DFT results

Q: What does r2SCAN+D3(BJ) give for C18H12N4 in P-1 (at 1.5 GPa)?
A: The a is 6.268 Å, the b-axis length is 7.207 Å, the lattice parameter c is 7.728 Å, the crystal density is 1.459 g/cm³, the average nearest-neighbor distance is 1.139 Å and the distance from carbon to the closest atom in its first coordination shell is 1.080 Å.
When C18H12N4 (P-1) is measured, a = 6.389, b = 7.608, c = 8.311 Å (single crystal, 295 K, single-crystal X-ray diffraction, on the paper's own axes).

Q: What does r²SCAN give for orthorhombic ordered Sn₀.₂₅Ge₀.₁₂₅Si₀.₆₂₅ in Amm2?
A: The electron effective mass m* is 0.14 m_e.

Q: What does r²SCAN give for Cr3C2 in Cmcm (-1.2% uniaxial strain along [010])?
A: The maximum distance from Cr to its first-shell neighbors is 2.134 Å and the mean strain normal to the load axis is 0.342 %.

Task: estimate the HSE06 result for orthorhombic V₆Cr₅Zn in Immm.
Answer: theoretical VBM–CBM gap 0.00 eV

Q: What does PBEsol+DMFT give for L12 Ni₃Fe in Pm-3m?
A: The largest long-lived d-shell local moment in the paramagnetic state is 2.562 μB and the largest instantaneous d-shell moment m_inst is 2.773 μB.

Q: What does PET-MAD-S 1.6 (machine-learned potential) give for cubic Lu₆In₂O in Fm-3m (under biaxial strain of +1% in the (001) plane)?
A: The E(ε) − E(0) is 0.670 meV atom⁻¹ and the mean biaxial stress (tension positive) is 0.466 GPa.

Task: estimate the PET-MAD-S 1.6 (machine-learned potential) result for In2Al4P5Sb in P3m1 (+1% biaxial strain in the (10-10) plane).
Answer: E(ε) − E(0) 2.036 meV atom⁻¹ and mean biaxial stress (tension positive) 1.346 GPa

Q: What does WC give for trigonal HfWCN in P3m1?
A: The electronic density of states near the Fermi level (within about 0.2 eV) is 0.330 states/eV per atom.

Q: What does PBEsol+SOC give for HfMn2Cu in P4/mmm?
A: The magnetization M is 1.16 μB per atom.

Task: estimate the PBEsol result for trigonal Sr₆Pt₂Au in P-31m (under biaxial strain of +1.2% in the (0001) plane) (remark: doubtful: the k-mesh, or the interpolation on it, may be too coarse).
Answer: electronic density of states near the Fermi level (within about 0.2 eV) 0.520 states/eV per atom

Q: What does LDA give for monoclinic CoCu₂Al₄ in C2/m (ε_biax = +3% in the (001) plane, all other strains zero)?
A: The electronic density of states near the Fermi level (within about 0.2 eV) is 0.554 states/eV per atom.

Q: What does r²SCAN give for monoclinic Ca₅Cd in C2/m?
A: The mean bond length between the Cd site and its 8 nearest neighbours is 3.355 Å.

Q: What does HSE06 give for K2ScInO4 in P-6m2 (+2% biaxial strain in the (0001) plane)?
A: The average volume per atom is 14.6 Å³ per atom.

Task: estimate the PBEsol result for rhombohedral Mg₂Be₂ZnTe₅ in R3m.
Answer: electronic density of states near the Fermi level (within about 0.2 eV) 0.253 states/eV per atom

Task: estimate the HSE06+D3(BJ) result for triclinic C₆H₉N₅Pd in P-1 (under 8 GPa).
Answer: theoretical minimum direct band gap 4.156 eV

Q: What does r²SCAN give for cubic CrGa in Pm-3m (-0.8% [111] uniaxial strain)?
A: The magnetization M is 0.00 μB per atom.

Task: estimate the HISS result for monoclinic Mo₅Cu₂ in C2/m.
Answer: theoretical VBM–CBM gap 0.00 eV

Q: What does PBEsol give for SnSeTe in C2/m (+1% biaxial strain in the (100) plane) (remark: doubtful: the average over energy may be far from the value at the Fermi level itself, and can even change the other way)?
A: The electronic density of states near the Fermi level (within about 0.2 eV) is 0.452 states/eV per atom.

Q: What does rVV10 give for triclinic C₁₆H₁₂N₂O₈PtS₄ in P-1 (under 4 GPa) (remark: doubtful: the cell isn't fully relaxed)?
A: The lowest optical-branch frequency at the BZ center (negative for an imaginary mode) is 71.81 cm-1.

Q: What does PBEsol give for tetragonal EuNi₄Sb₂ in P4₂/mnm?
A: The bulk modulus is 123 GPa.

Task: estimate the HSEsol result for monoclinic Ni₆Ga₂In in C2/m.
Answer: theoretical VBM–CBM gap 0.00 eV

Q: What does PBEsol give for rhombohedral Li₆UO₆ (hexalithium uranate) in R-3m (+3% strain along [1-100], no Poisson relaxation)?
A: The E(ε) − E(0) is 4.483 meV atom⁻¹ and the uniaxial stress (tension positive) is 4.153 GPa.

Task: estimate the vdW-DF-C09 result for trigonal PtCoNi in P3m1 (remark: doubtful: it includes the strain energy of another functional's geometry).
Answer: formation energy 0.07 eV per atom

Q: What does MACE-MPA-0 (machine-learned potential) give for tetragonal Sb₂GaP₂As in I4mm?
A: The lowest optical-branch frequency at the BZ center (negative for an imaginary mode) is -37.13 cm-1.

Task: estimate the LDA result for orthorhombic ordered W₀.₇₅Mo₀.₂₅S₂ in Imm2 (under 8 GPa).
Answer: theoretical minimum direct band gap 1.427 eV
In experiments on W0.75Mo0.25S2 (alloy, P63/mmc), the optical gap is 1.9 eV (1 layer, reflectance contrast at room temperature).

Q: What does PET-OMat-S (machine-learned potential) give for Mn2Co5Pt in P4mm?
A: The elastic stiffness constant C44 is 116.4 GPa, the ν_H is 0.320, the speed of sound (longitudinal, polycrystalline) is 4.963 km/s, the isotropic aggregate V_S is 2.556 km/s and the Debye temperature (elastic) is 370.6 K.

Q: What does RPA@r2SCAN give for orthorhombic CaCu₂O₃ in Cmmm (remark: doubtful: it includes the strain energy of another functional's geometry)?
A: The formation energy is -1.49 eV per atom.

Task: estimate the r²SCAN result for tetragonal TaO₂ (tantalum dioxide) in I4₁/a ([110], [001] shear strain component = +1.5%).
Answer: lowest optical-branch frequency at the BZ center (negative for an imaginary mode) 54.48 cm-1

Task: estimate the PBEsol result for cubic WMnFeZn in F-43m (same cell size and shape as WMnFeAl).
Answer: magnetization M 0.21 μB per atom

Task: estimate the r²SCAN result for cubic Hf₄BN₃ in Pm-3m.
Answer: ν_H 0.213, speed of sound (longitudinal, polycrystalline) 6.160 km/s, isotropic aggregate V_S 3.721 km/s and Debye temperature (elastic) 534.7 K

Task: estimate the r²SCAN result for rhombohedral LiNGeO in R-3.
Answer: electron effective mass m* 0.81 m_e

Task: estimate the rev-vdW-DF2 result for rhombohedral NbMoS₂Se₂ in R3m.
Answer: formation energy -0.95 eV per atom